DFT-r2SCAN run on Ti3Mn2Fe intermetallic (P4/mmm), +3% biaxial strain in the (001) plane (remark: doubtful) finished: volume = 14.4 Å³ per atom
AM05 run on LaCuIn (P63/mmc) finished: volume = 23.1 Å³ per atom
DFT-HSE06 run on Ga2Ag2GeO6 (C2/m), at 6 GPa finished: volume = 12.0 Å³ per atom
rVV10 run on V2Se3Te (P-6m2) finished: volume = 22.3 Å³ per atom
DFT (LDA) run on magnesium yttrium fluoride (MgY2F8) (C2/m) finished: volume = 12.3 Å³ per atom
DFT-PBEsol run on MoNbCu3Al3 intermetallic (P4mm) finished: volume = 14.1 Å³ per atom
SG4 run on AlZr4C2As (P-6m2) finished: volume = 16.5 Å³ per atom
DFT-r2SCAN run on Ba2ZnF6 (P-3m1) finished: volume = 14.5 Å³ per atom
HSEsol run on In4NP3 (R3m), +1% biaxial strain in the (0001) plane finished: volume = 22.7 Å³ per atom
SG4 run on molybdenum tantalum vanadium germanide (MoTaV2Ge2) (P4mm) finished: volume = 14.6 Å³ per atom
DFT-PBEsol run on lithium sodium zinc fluoride (Li2NaZnF6) (Fm-3m) finished: volume = 13.0 Å³ per atom
vdW-DF3-opt2 run on Al3Cu2NiZrY2 (Amm2) finished: volume = 17.7 Å³ per atom
DFT-HSE06 run on WAlS4 (Cmmm) finished: volume = 18.9 Å³ per atom
PET-OMat-S (machine-learned potential) run on hexagonal Ga2S3 (P61), -1% biaxial strain in the (11-20) plane finished: volume = 22.5 Å³ per atom [observed: unstrained Ga2S3 (Cc): volume 21.34 Å³/atom (294 K, diffraction)]
DFT-HSE06 run on tantalum niobium phosphide (TaNbP4) (P1) finished: volume = 15.7 Å³ per atom
DFT-PBEsol run on NaICl6 (R-3) finished: volume = 27.5 Å³ per atom